First-principles data

1. ilmenite-type MnSnO3 (space group R-3), +1.5% uniaxial strain along [1-100]: rigid-ion Morse (force field) atomic volume 12.2 Å3/atom; vs experimental value: unstrained MnSnO3 (R-3): volume = 12.02 Å³/atom (diffraction)
2. ordered AlTe0.5Se0.5 (space group R3m, rhombohedral): PBE+D3(BJ) reciprocal of the direction-averaged inverse hole effective mass 0.330 m_e, G_VRH 17.17 GPa, Young's modulus (Voigt–Reuss–Hill average) 42.81 GPa, C11 80.79 GPa, C12 20.88 GPa
3. PdNi6Al (space group P4/mmm): GGA-PBEsol mean density of states in a window of roughly ±0.2 eV centred on EF 1.292 states/eV per atom, spin polarization around the Fermi energy -58.04 %, maximum local spin moment 0.502 μB
4. ordered InTe0.5Se0.5, 2D slab, -2% biaxial strain in its plane: GGA-PBE lowest zone-centre optic mode frequency (negative when imaginary) 35.93 cm⁻¹